DFT results

Q: What does DFT-PBEsol give for the Nb-Mn compound Nb15Mn in Cmmm?
A: The atomic volume is 17.0 Å³/atom.

Task: estimate the DFT-r2SCAN result for indium vanadate-V.
Answer: atomic volume 11.0 Å³/atom
When InVO4 (Cmcm) is measured, the volume is 13.53 Å³/atom (diffraction).

Task: estimate the DFT-HSE06 result for the W-Au compound WAu4 in R-3m.
Answer: atomic volume 17.0 Å³/atom

Q: What does PET-MAD-S 1.6+D3(BJ) (machine-learned potential) give for C10F8 in P21/c?
A: The atomic volume is 12.1 Å³/atom.
Measurements on C10F8 (P21/c) find a volume of 11.76 Å³/atom (100 K, diffraction).

Q: What does DFT-PBEsol give for Hf3NiCo2 in P-3m1?
A: The atomic volume is 15.3 Å³/atom.

Task: estimate the DFT-PBEsol result for the Co-Pt-Pd-Ni compound Co2Pt2PdNi in P4mm.
Answer: atomic volume 12.8 Å³/atom

Task: estimate the vdW-DF3-opt1 result for C10H6N4O4 in Fmmm (P = 0.5 GPa).
Answer: atomic volume 9.0 Å³/atom
In experiments on C10H6N4O4 (Fmmm) at ambient pressure, the volume is 9.86 Å³/atom (293 K, diffraction).

Q: What does DFT-r2SCAN give for Ru2P2SeS in P-1 (P-1 order with 57% unlike pairs)?
A: The atomic volume is 15.7 Å³/atom.

Q: What does SevenNet-0 (machine-learned potential) give for the beryllium lithium fluoride BeLi2F4 in I-42m?
A: The atomic volume is 11.4 Å³/atom.
When BeLi2F4 (R-3) is measured, the volume is 10.82 Å³/atom (diffraction).

Q: What does DFT-r2SCAN give for the potassium zirconium titanium oxide K2ZrTiO6 in Cm (ε_[100] = +0.8%, uniaxial)?
A: The atomic volume is 13.4 Å³/atom.

Q: What does MACE-MPA-0 (machine-learned potential) give for the lead zirconium tin oxide PbZrSn2O7 in P2_1/m?
A: The atomic volume is 14.9 Å³/atom.

Task: estimate the DFT-PBEsol result for Ta3NbW2Ru2 in Pmm2.
Answer: atomic volume 16.0 Å³/atom

Q: What does DFT-PBEsol give for Cs2CoSeSF in Cm (+1% uniaxial strain along [11-20]) (remark: doubtful: it relaxed to a cell whose proportions differ from the given one's by over 8%)?
A: The atomic volume is 22.4 Å³/atom.

Task: estimate the vdW-DF2 result for the sodium lithium gold bromide NaLi3Au4Br8 in R-3m (+2.4% equibiaxial strain in (0001)).
Answer: atomic volume 31.6 Å³/atom

Task: estimate the PET-OMat-S (machine-learned potential) result for zinc telluride in R3m.
Answer: atomic volume 29.6 Å³/atom
Measurements on ZnTe (F-43m) find a volume of 28.08 Å³/atom (diffraction).

Q: What does DFT-PBEsol give for the magnesium iron oxide MgFeO2 in Pmmm?
A: The atomic volume is 9.4 Å³/atom.

Task: estimate the LAK result for Ba1 H1 I1 O1 in P6_3mc.
Answer: atomic volume 27.1 Å³/atom

Task: estimate the DFT-PBEsol result for the Hf-W compound Hf2W7 in P-3m1.
Answer: atomic volume 16.5 Å³/atom

Q: What does DFT-r2SCAN give for Sc6PtS2 in P-62m?
A: The atomic volume is 19.0 Å³/atom.

Q: What does DFT-PBEsol give for the Co-Ga-In compound Co3Ga2In2 in R-3m?
A: The atomic volume is 14.6 Å³/atom.

Q: What does r2SCAN+D3(BJ)-ATM give for Y5CSe4 in I4/m?
A: The atomic volume is 22.3 Å³/atom.

Q: What does DFT-r2SCAN give for MgAl2O4 spinel in Fd-3m (-1.5% uniaxial strain along [111])?
A: The atomic volume is 9.3 Å³/atom.
Measurements on unstrained MgAl2O4 (Fd-3m) find a volume of 9.45 Å³/atom (diffraction).

Task: estimate the rVV10 result for krypton in Fm-3m (P = 1 GPa).
Answer: atomic volume 37.4 Å³/atom

Q: What does PET-OMat-S (machine-learned potential) give for the tungsten molybdenum chromium carbide W2Mo2CrC5 in Amm2?
A: The atomic volume is 10.1 Å³/atom.

Q: What does OFR2 give for the Ir-Rh-Pt compound IrRh2Pt12 in I4/m (P = 20 GPa)?
A: The atomic volume is 14.0 Å³/atom.

Q: What does PET-OMat-S (machine-learned potential) give for YCo5 in P6/mmm (+0.5% uniaxial strain along [11-20])?
A: The atomic volume is 13.7 Å³/atom.
As measured, unstrained YCo5 (P6/mmm) has a volume of 14.06 Å³/atom (diffraction).

Q: What does DFT (LDA) give for the hafnium iron platinum silicide HfFePtSi2 in I-4m2?
A: The atomic volume is 14.1 Å³/atom.

Q: What does DFT-PBEsol give for B11 TiCu?
A: The atomic volume is 13.8 Å³/atom.
As measured, it has a volume of 14.22 Å³/atom (diffraction).

Task: estimate the DFT-r2SCAN result for SrZn2F6 in C2/m.
Answer: atomic volume 14.7 Å³/atom

Task: estimate the HISS result for the tantalum selenide Ta2Se3 in P2_1/m.
Answer: atomic volume 19.9 Å³/atom

Task: estimate the DFT (LDA) result for the V-Fe-Rh-Pt compound VFeRhPt in Pmmm (remark: doubtful).
Answer: atomic volume 12.7 Å³/atom

Task: estimate the DFT-PBEsol result for the magnesium cadmium zinc oxide Mg3Cd2Zn3O8 in Cm (P = 3 GPa).
Answer: atomic volume 12.6 Å³/atom